Within GGA-PBEsol, a slab model of the (110) surface of TiMoGe4 (about 8 Å thick, orientation given in the ordered crystal's axes, with silicon in place of the outermost germanium) is found to have a calculated electronic band gap of 0.0 eV.

CdSiN2(010) (space group Pna21) (16.7-Å-thick slab) was studied in r²SCAN, where its calculated electronic band gap equals 1.9 eV.

Ti2C(100) (space group Pnma) (14.9-Å-thick slab) was studied in HSE, where its calculated electronic band gap equals 0.0 eV.

In3Al2P3As2 (space group Imm2) was studied in sX-LDA, where its calculated electronic band gap equals 1.2 eV.

Mn2GaGe (space group I4mm) was studied in HSE03, where its calculated electronic band gap equals 0.0 eV.

La4AgIn(110) (space group P4/mmm) (5.5-Å-thick slab) was studied in HSE, where its calculated electronic band gap equals 0.0 eV.

NbCu2(100) (space group I4/mmm) (8.1-Å-thick slab) was studied in HSE, where its calculated electronic band gap equals 0.0 eV.

Within EV93, MgZn4CdHg4Se4Te6 (space group P1) is found to have a calculated electronic band gap of 0.7 eV.

Cr2InCl6(11-20) (space group P-31m) (12.4-Å-thick slab) was studied in HSE, where its calculated electronic band gap equals 1.5 eV.

Within MS1, Pd3Se2 (space group R32) is found to have a calculated electronic band gap of 0.0 eV.

Within r²SCAN, ScHfRuCo(110) (space group F-43m) (8.9-Å-thick slab) is found to have a calculated electronic band gap of 0.0 eV.

HfO2 (space group P42/nmc) was studied in r²SCAN+D3(BJ)-ATM, where its calculated electronic band gap equals 5.3 eV. Measurements on HfO2 (P21/c) find a band gap of 5.9 eV.

Sc4Au2AgGa (space group R-3m) was studied in vdW-DF2, where its calculated electronic band gap equals 0.0 eV.

Ba2Mg2SiGe (space group Pmc21) was studied in HSE, where its calculated electronic band gap equals 0.4 eV.

AgSbS2 (space group Pnma) was studied in r²SCAN, where its calculated electronic band gap equals 1.5 eV. When AgSbS2 (phase not stated) is measured, the band gap is 1.73 eV.

Within r²SCAN, Al2InGaTeSeS2 (space group Pm) is found to have a calculated electronic band gap of 1.8 eV.

Within PBE0, Ga6As4PSb (space group P1) is found to have a calculated electronic band gap of 1.5 eV.

Within BLYP, the (010) surface of Ti2Nb3N5 (space group C2/m) (6.5 Å film) is found to have a calculated electronic band gap of 0.0 eV.

Within HSE, the (11-20) surface of CoAg (space group P3m1) (5.4 Å film) is found to have a calculated electronic band gap of 0.0 eV.

Within HSE, MgAg2Zn(110) (space group Fm-3m) (6.8-Å-thick slab) is found to have a calculated electronic band gap of 0.0 eV.

K2HfF6 (space group P-62m) was studied in GGA-PBEsol, where its calculated electronic band gap equals 7.0 eV.

Within N12-SX, Sn3SeTe2(11-20) (space group P-3m1) (6.5-Å-thick slab) is found to have a calculated electronic band gap of 0.0 eV.

Au2ZnSiSe4 (space group Pmn21) was studied in HSE, where its calculated electronic band gap equals 1.8 eV.

Within r²SCAN+D3(BJ), InGa2P3(100) (space group C2/m) (6.0-Å-thick slab) is found to have a calculated electronic band gap of 0.8 eV.

Mg8Ag6AlGa (space group I4/mmm) was studied in HSE, where its calculated electronic band gap equals 0.0 eV.

Within HSE12s, the (010) surface of In4GaTe5 (space group Immm) (12.3 Å film) is found to have a calculated electronic band gap of 0.0 eV.

Within r²SCAN, Mn(0001) (space group R-3m) (9.9-Å-thick slab) is found to have a calculated electronic band gap of 0.0 eV. When bulk Mn (P4132) is measured, the band gap is 0 eV (a metal, no gap).

Within r²SCAN, NiCuAg5Zn (space group Pmmm) is found to have a calculated electronic band gap of 0.0 eV.

The (001) surface of PtNiZn3 (space group C2/c) (4.3 Å film) was studied in HSE12s+SOC, where its calculated electronic band gap equals 0.0 eV.

Within HSE, Hf2Ta2NbC5 (space group I4/mmm) is found to have a calculated electronic band gap of 0.0 eV.

Within r²SCAN, In2TeS(110) (space group Pmn21) (12.5-Å-thick slab) (remark: doubtful) is found to have a calculated electronic band gap of 1.6 eV.

The (001) surface of BaTeSe2 (space group C2/c) (7.2 Å film) was studied in HSE, where its calculated electronic band gap equals 1.2 eV.